First-principles data

1. KCdSb (P6<sub>3</sub>/mmc, no. 194): PBEsol Voigt–Reuss–Hill shear modulus 16.00 GPa, polycrystalline Young's modulus (Hill) 39.22 GPa, C<sub>11</sub> 79.54 GPa, C<sub>12</sub> 30.02 GPa, C<sub>13</sub> 8.36 GPa, C<sub>33</sub> 19.65 GPa
2. ZrTiO<sub>4</sub> (Pmc2<sub>1</sub>, no. 26): SCAN0 theoretical smallest direct gap 5.808 eV; vs measured: ZrTiO4 (alloy, Pbcn): band gap = 3.65 eV (diffuse reflectance at room temperature)